ZrIrCuZn [I-4m2], on the lattice of ZrIrPtZn / LDA / calculated band gap: 0.00 eV
RuAu [Fddd] / PBEsol+SOC / density of states within about 0.4 eV of the Fermi level: 1.085 states/eV per atom
L10 PtCd / HSE06 / calculated band gap: 0.00 eV
GdTeF [P4/nmm] / SevenNet-l3i5+D3(BJ) (machine-learned potential) (remark: without LO-TO splitting) / highest zone-center phonon frequency: 233 cm⁻¹
Ag2PbCl4 [C2/m], using the Ag2PbBr4 cell parameters / HSE06 / calculated smallest direct gap: 3.962 eV
LaYAl2In2 [P-3m1] / PET-OMAD-S (machine-learned potential) / formation energy: -0.44 eV per atom
K2CaI2Br2 [Cm] / r2SCAN / density: 3.338 g/cm³ / mean distance to the nearest neighbour: 3.100 Å / lattice constant a: 14.56 Å / lattice constant b: 4.468 Å / lattice constant c: 9.349 Å / β of the conventional cell: 119.6 °
ordered AlP0.5As0.5 [P-4m2], pressurized to 8 GPa / r2SCAN / volume: 19.9 Å³ per atom
Mg2Zn2SSe3 [P3m1] / r2SCAN / lowest optical phonon at the zone centre (negative if imaginary): 43.08 cm⁻¹
Cs2NiF5 [P4/mmm] / r2SCAN / volume: 20.8 Å³ per atom
Co4P4SeS3 [R3] / HLE16 (remark: doubtful) / mean electronic relative permittivity: 25.50 / long-wavelength refractive index (mean over directions): 5.050
BaLaIr2Ge6 [Amm2] / PBEsol / elastic Debye temperature: 302.0 K
SnNiSb [F-43m] / MACE-MPA-0 (machine-learned potential) (remark: without LO-TO splitting) / highest zone-center phonon frequency: 133 cm⁻¹
cinnabar (HgS) [P3221], under biaxial strain of +2% in the (0001) plane / r²SCAN+D3(BJ) (remark: without LO-TO splitting) / highest zone-center phonon frequency: 342 cm⁻¹ [experiment: unstrained HgS (P3121): highest zone-centre phonon = 342 cm⁻¹ (Raman and infrared spectroscopy)]
AlAsO4 [Cmmm] / SevenNet-l3i5 (machine-learned potential) / lowest optical phonon at the zone centre (negative if imaginary): 179.1 cm⁻¹
Sc2IrNi [Cmmm] / optB88-vdW / calculated band gap: 0.00 eV